## In5AlP2As4 in P4mm, -1% uniaxial strain along [110]
PET-OMat-S (machine-learned potential) results
volume per atom: 23 Å³/atom

## Nb2VAlO8 in Cm, AFM, alternating (001) planes
DFT-r2SCAN results
volume per atom: 12 Å³/atom

## ZrHf2S3Te3 in P3m1
r²SCAN+rVV10 results
volume per atom: 26 Å³/atom

## Zn5HgSe4Te2 in P31m
DFT-PBEsol results
volume per atom: 25 Å³/atom

## WSSe in Cm
r²SCAN+D3(BJ) results
volume per atom: 19 Å³/atom

## AlGa3P2As2 in Fmm2, +1% isotropic strain within the (100) plane
DFT-r2SCAN results
volume per atom: 22 Å³/atom

## Ga4ScZr in P6/mmm
DFT (LDA) results
volume per atom: 17 Å³/atom

## PbHf3 in Pm-3n
SOGGA results
volume per atom: 21 Å³/atom

## Zr2TiS2Se4 in P3m1, -2% biaxial strain in the (0001) plane
r²SCAN+D3(BJ)-ATM results
volume per atom: 23 Å³/atom

## Nb2Ta3V2C7 in R3m, ε_[0001] = +0.8%, uniaxial
DFT-PBEsol results
volume per atom: 10 Å³/atom

## IrNiGe2 in P2_1/c
DFT-PBEsol results
volume per atom: 14 Å³/atom

## AuPd2V in R-3m
HISS results
volume per atom: 15 Å³/atom

## Al5Cu3 in C2/m
DFT-r2SCAN results
volume per atom: 14 Å³/atom

## PbTa3 in I-42m
DFT-r2SCAN results
volume per atom: 20 Å³/atom

## Ba2SrTa2O8 in R-3m
DFT-HSE06 results
volume per atom: 17 Å³/atom

## gallium orthotantalate in C2/m
DFT-r2SCAN results
volume per atom: 13 Å³/atom

## Al2La6NO in Fm-3m
DFT-r2SCAN results
volume per atom: 26 Å³/atom

## Zr2CaBaO6 in Amm2
SevenNet-l3i5 (machine-learned potential) results
volume per atom: 15 Å³/atom

## bilayer nickelate La-326
MACE-MPA-0 (machine-learned potential) results
volume per atom: 15 Å³/atom
observed: volume 13.83 Å³/atom (298 K, diffraction)

## RuTiZrHfN4 in P2/m, +4.5% isotropic strain within the (001) plane
DFT-r2SCAN results
volume per atom: 11 Å³/atom

## TiRbBr3 in P6_3/mmc, -0.8% isotropic strain within the (11-20) plane
PET-OMat-S (machine-learned potential) results
volume per atom: 31 Å³/atom

## Ni4Y2MgSi3 in P-4m2, +1% isotropic strain within the (110) plane
SevenNet-l3i5 (machine-learned potential) results
volume per atom: 16 Å³/atom

## Ni5Pd4 in I4/m
DFT-PBEsol results
volume per atom: 13 Å³/atom

## W5NbTa2 in Amm2
PET-OMAD-S (machine-learned potential) results
volume per atom: 16 Å³/atom